How well do first-principles methods describe HCdOCl (P63mc)?

Lattice constant a. Calculations give 3.73 Å with DFT-PBE, 3.659 Å with DFT-PBEsol and 3.687 Å with DFT (r2SCAN). Measurements give 3.67 Å (E0_3 type), 3.66 Å (CdI2 type) and 3.665 Å (Cd(OH)Cl type (C27)).

Volume. Calculations give 16.03 Å³/atom with PET-OMat-S (machine-learned potential), 16.21 Å³/atom with SevenNet-0 (machine-learned potential), 14.94 Å³/atom with SCAN, 14.73 Å³/atom with r2SCAN+rVV10, 15.12 Å³/atom with DFT (r2SCAN), 16.02 Å³/atom with SevenNet-l3i5 (machine-learned potential), 14.63 Å³/atom with HSE06+D3, 14.18 Å³/atom with DFT (LDA), 14.84 Å³/atom with r2SCAN+D4, 16.1 Å³/atom with DFT-PBE, 16.07 Å³/atom with MACE-MPA-0 (machine-learned potential) and 14.79 Å³/atom with DFT-PBEsol. In the lab it is 14.87 Å³/atom (diffraction).

Formation energy. Calculations give -1.162 eV/atom with SevenNet-0 (machine-learned potential), -1.098 eV/atom with SevenNet-l3i5 (machine-learned potential), -1.286 eV/atom with DFT (r2SCAN), -1.321 eV/atom with r2SCAN+D4, -1.329 eV/atom with r2SCAN+rVV10, -1.226 eV/atom with HSE06+D3, -1.102 eV/atom with DFT-PBE, -1.155 eV/atom with DFT-PBEsol and -1.245 eV/atom with MACE-MPA-0 (machine-learned potential). Measurements give -498 kJ/mol, or -1.29 eV/atom (formation enthalpy, powder, 298 K, observed value from the National Bureau of Standards thermochemical tables).

Lattice constant c. Calculations give 10.26 Å with DFT (r2SCAN), 10.21 Å with DFT-PBEsol and 10.69 Å with DFT-PBE. In the lab it is 10.27 Å (Cd(OH)Cl type (C27)) and 10.23 Å (diffraction).